SnSSe in P-3m1, -0.8% biaxial strain in the (0001) plane
functional: DFT-LDA
mean atomic volume: 23 Å3/atom

Ca3ZnS4 in Pm-3m
functional: GGA-PBEsol
mean atomic volume: 21 Å3/atom

NiS in P42/m
functional: GGA-PBE
mean atomic volume: 15 Å3/atom
lab value: NiS (R3m): volume = 13.96 Å³/atom (diffraction)

MoB2 in P63/mmc, +4.5% biaxial strain in the (11-20) plane
functional: GGA-PBEsol
mean atomic volume: 10 Å3/atom
lab value: unstrained MoB2 (P6/mmm): volume = 8.14 Å³/atom (diffraction)